First-principles data

With hybrid DFT (HSE06), we obtain for Na3MoO3F3 (space group R3) (ε_biax = -4.5% in the (0001) plane) a calculated energy gap of 5.62 eV.
With HISS+SOC, we obtain for Ga6PAs2Sb3 (space group P3m1) (remark: doubtful: so small a gap may close between the k-points) a calculated energy gap of 0.09 eV.
Calculations on ZnTlAsSe (space group R3m) with optB86b-vdW yield a calculated energy gap of 0.00 eV.
Calculations on ordered PtTa0.75Nb0.25 (space group I4/mmm) (in the unit cell of Pt4NbV3) with DFT-PBEsol yield a calculated energy gap of 0.00 eV.
Calculations on 2H-WTe2 (space group P63/mmc) (+1.6% uniaxial strain along [0001]) with DFT (LDA) yield a calculated energy gap of 0.77 eV. Measurements on WTe2 (1T' monolayer, Pmn21) find a band gap of 0.06 eV (monolayer, film, ARPES).
With HISS, we obtain for ordered HgS0.2Se0.8 (space group I-4) a calculated energy gap of 0.22 eV.
Calculations on ordered Sc0.5Ga0.25Al0.25N (space group I-4) (under biaxial strain of +2.4% in the (001) plane, other dimensions fixed) with DFT-PBEsol yield a calculated energy gap of 2.71 eV.
With r2SCAN+rVV10, we obtain for ordered Ta1.5Nb0.5WCu (space group Pmm2) a calculated energy gap of 0.00 eV.